According to DFT (PBEsol), the point defect W_{Mo} in tetragonal Ge1 Mo1 Si1 [I4mm] (1/9 substitution) has a density of states within about 0.4 eV of the Fermi level of 0.183 states/eV per atom.
According to DFT (r2SCAN), perovskite calcium ruthenium trioxide (100) (11.1 Å thick layer) has a density of states within about 0.2 eV of the Fermi level of 0.199 states/eV per atom, a spin polarisation near the Fermi level of -99.69 % and a largest spin moment on one atom of 1.097 μB.
At the DFT (r2SCAN) level, O substituting for N (site 1 of 4) in Ge3Si3N8 [C2] (12.5% O) shows a computed gap between filled and empty levels of 0.000 eV.
At the revPBE level, orthorhombic C5 Mo1 Ta3 W1 [Imm2] shows a density of states within about 0.4 eV of the Fermi level of 0.432 states/eV per atom.
According to PBEsol+D3(BJ), a neutral H interstitial in AlF3 [Pm-3m] (32-atom cell, Al-rich) (remark: doubtful: it includes the strain energy of another functional's geometry) has a formation energy of 2.39 eV.
At the DFT (PBE) level, monoclinic ordered Zr₀.₅Ti₀.₅Ge₀.₅Si₁.₅ (100) [C2] (4.3 Å thick layer) shows a work function of 4.07 eV.
According to PBE+D3, a neutral Ga vacancy (site 2 of 2) in GaSe [P-6m2] (under -0.75% of biaxial strain in the (0001) plane, 32-atom cell) has a computed widest gap near the Fermi level of 0.626 eV and a computed gap between filled and empty levels of 0.000 eV. In the lab, undoped GaSe (P-6m2) shows a band gap of 2.0 eV (300 K).
According to PBE+D3(BJ), orthorhombic Al2 As2 In1 P1 (100) [Imm2] (6.1 Å thick layer) has an ionization energy of 5.36 eV.